r²SCAN gives rhombohedral Zr4CaP5 (space group R-3m, #166) a magnetic moment per atom of 0.00 μB/atom.

r²SCAN predicts that tetragonal Hf2MgLuN4 (space group I-4m2, #119) has an average volume per atom of 11.7 Å^3/atom.

r2SCANh gives orthorhombic TaLaO4 (space group Pbca, #61) an ε_inf of 4.42, a frequency of the lowest Γ-point optical mode of -88 1/cm and a maximum zone-center phonon frequency with LO-TO splitting of 928 1/cm. Measurements on TaLaO4 (monoclinic P21/c) find an electronic permittivity of 4.63 (ceramic, 300 K, infrared reflectivity fit).

r²SCAN predicts that ZnBeS2 (space group Pmn21) has an average volume per atom of 16.9 Å^3/atom.

a model fitted to full electron-phonon transport (PBEsol, on bands fitted to HSE06's, with spin-orbit coupling) predicts that tetragonal ordered Mg0.75Hg0.25Te (space group I-42m, #121) (carriers: electrons) has an optimized power factor S²σ for electron doping (directional mean, model calibrated on full matrix elements) of 5.0 μW/(cm K²).

r2SCAN+rVV10 predicts that monoclinic NbS3Cl (space group P2/m, #10) (non-spin-polarized) has an average volume per atom of 22.8 Å^3/atom.

Boltzmann equation in PET-MAD, on a structure that the potential relaxed and DFT didn't predicts that monoclinic PbCa4O5 (space group P21/c, #14) (temperature: 300) has a wave-like tunneling fraction of κL at room temperature from the Boltzmann transport equation with a machine learning potential of 33.28 %, a proportion of heat-carrying phonon scattering due to 4-phonon interactions at room temperature (Peierls-Boltzmann equation, machine-learning force field) of 6.1 %, a MLIP-BTE mean free path Λ50 at 50% thermal conductivity accumulation at room temperature of 18.9 nm, a κL along a at room temperature (MLIP, BTE) of 2.51 W/m-K, a κL along b at room temperature (BTE, MLIP) of 3.96 W/m-K and a lattice thermal conductivity along [001] at room temperature obtained by solving the BTE with MLIP force constants of 2.35 W/m-K.

r2SCANh predicts that CuAu-ordered Ga0.5Al0.5As (space group P-4m2, #115) has an average volume per atom of 22.7 Å^3/atom.